Formula  Space group  Case  experiment  Functional  Remark  Static dielectric constant κ
trigonal BaSr2As2  P-3m1  -  -  LDA  -  17
cubic Rb2AuBr  Fm-3m  -  -  PBEsol  -  8
orthorhombic Rb2PdTe2  Immm  -  -  PBEsol  doubtful  11
rhombohedral PbB2SiO6  R-3  on the lattice of PbB2GeO6  -  PBEsol  -  25
Ga3AlPAs3  Pmm2  -  -  r2SCAN  -  12
cubic Ba2LaSbO6  Fm-3m  -  Ba2LaSbO6 (R-3): static permittivity 15.8 (polycrystal, resonant modes of a filled microwave cavity)  PBEsol  -  53
tetragonal SrCaO2  P4/mmm  -  -  r2SCAN  -  24
monoclinic KAlTe2  C2/c  -  -  r²SCAN+D3(BJ)  -  8
hexagonal SrHOI  P63mc  at 6 GPa  -  r2SCAN  -  6
tetragonal KHS (potassium bisulfide)  I4/m  -  -  r2SCAN  -  8
SrPb5Te6  C2/m  -  -  PBEsol  doubtful  93
rhombohedral Ca2LaTaO6  R-3  -1.6% biaxial strain in the (0001) plane  unstrained Ca2LaTaO6 (P21/c): static permittivity 23 (ceramic, at microwave frequency)  PBEsol  -  28
monoclinic Mg6SSe2Te3  Pm  -1.2% biaxial strain in the (100) plane  -  PBEsol  -  8
Lu2C3N6  R32  +2.25% biaxial strain in the (10-10) plane, other dimensions held  -  r2SCAN  -  9
Rb2PdClF2Br  Amm2  -  -  PBEsol  -  6
triclinic MgZrPbO5  P-1  -  -  PBEsol  -  27
Cs2NaAlH6  Fm-3m  -  -  r²SCAN+D3(BJ)  -  9
tetragonal LiAgGa2S4  I-42m  -  -  r2SCAN  -  8
rhombohedral BaLaScHfO6  R3  -  -  PBEsol  -  18
monoclinic PbSn2ZnS4  Cm  -1.5% biaxial strain in the (100) plane  -  PBEsol  doubtful  35
rhombohedral MgLu2SnO6  R-3  -  -  PBEsol  -  13
MgSb2  Pna21  -  -  PBEsol  doubtful  12
chalcopyrite ZGP  I-42d  -1% biaxial strain in the (110) plane  unstrained ZnGeP2 (chalcopyrite, I-42d): static permittivity 11.48  r2SCAN  -  12
rhombohedral Sc2ZnGeO6  R3  +3.6% shear strain between [11-20] and [1-100]  -  r2SCAN  -  18
tetragonal BeTe (beryllium telluride)  P42/mnm  +2% uniaxial strain along [110], other dimensions held  -  r2SCAN  -  8
rhombohedral Sr2SeTe  R-3m  -  -  PBEsol  -  12
tetragonal Sr2ZrTiN4  P4mm  -  -  r2SCAN  doubtful: two programs disagree under PBEsol  24
monoclinic Be2HgZnSe4  Cm  +1.8% shear strain between [100] and [010]  -  PBEsol  doubtful  12
orthorhombic NaCuSe  Cmcm  at 4 GPa  -  r2SCAN  -  10
rhombohedral NaICl6  R-3  -  -  PBEsol  -  9
cubic Ag3VTe4  P-43m  -  -  PBEsol  doubtful  11
hexagonal NaAlAsH  P63mc  +1% uniaxial strain along [11-20]  -  PBEsol  -  11